DFT results

With PET-OMat-S (machine-learned potential), we obtain for TaVSn2 (I4mm) a maximum zone-centre vibrational frequency of the computational cell of 237.5 cm-1 and a mixing energy relative to VSn and TaSn in the I4/mmm structure of 10.21 meV atom⁻¹. With HSE06, we obtain for Pb3Zn2STe4 (Cm) a formation enthalpy of -0.41 eV per atom. Calculations on Cs2GeF2Cl4 (I4/mmm) with LDA yield a calculated energy band gap of 2.92 eV. With optB88-vdW, we obtain for cubic BaF2 (Fm-3m) a calculated energy band gap of 6.68 eV. Experiment gives it a band gap of 10.5 eV. Calculations on BiSbGeO5 (Cm) with PBEsol (remark: doubtful) yield a direction-averaged hole mass mh (harmonic mean) of 2.932 m_e. With r2SCAN, we obtain for ordered Al0.5Ga0.5N (Cm) a V/N of 10.9 A^3/atom. With PET-OMAD-S (machine-learned potential), we obtain for Sr4SeTe3 (Cmmm) a V/N of 34.4 A^3/atom. With PBEsol, we obtain for Mo (Im-3m) (-0.8% equibiaxial strain in (110)) a N(E) within ~0.2 eV of EF of 0.626 states/eV per atom, a Fermi velocity averaged over the Fermi surface of 8.021 10⁵ m/s, an unscreened plasma energy averaged over polarisation directions of 8.917 eV, a directionally averaged resistivity–mean free path product of 5.804 10⁻¹⁶ Ω m², a strain energy per atom of 3.107 meV atom⁻¹ and an average in-plane stress (σxx + σyy)/2 (tensile > 0) of -4.077 GPa. Experiment gives Mo (Im-3m) a product of resistivity and mean free path of 6.2 10⁻¹⁶ Ω m² (film, 295 K, by Fuchs' model, Fuchs-Sondheimer fit of resistivity against thickness). Experiment gives unstrained Mo (Im-3m) a plasma energy of 7.46 eV (Drude fit by eye to infrared optical constants). With AM05, we obtain for TiW2Al2 (P4/mbm) a N(E) within ~0.2 eV of EF of 0.368 states/eV per atom. Calculations on AlInSiS (Cc) with mBEEF yield a direction-averaged hole mass mh (harmonic mean) of 0.406 m_e and a mixing energy relative to Al2SiS and In2SiS in the I-42d structure of -8.591 meV atom⁻¹. Calculations on AlPSeS2 (C2/m) with r2SCAN+D3(BJ) yield a calculated energy band gap of 0.82 eV. With r2SCAN-L, we obtain for CdInAsS (R3m) a calculated minimum direct energy gap of 0.339 eV.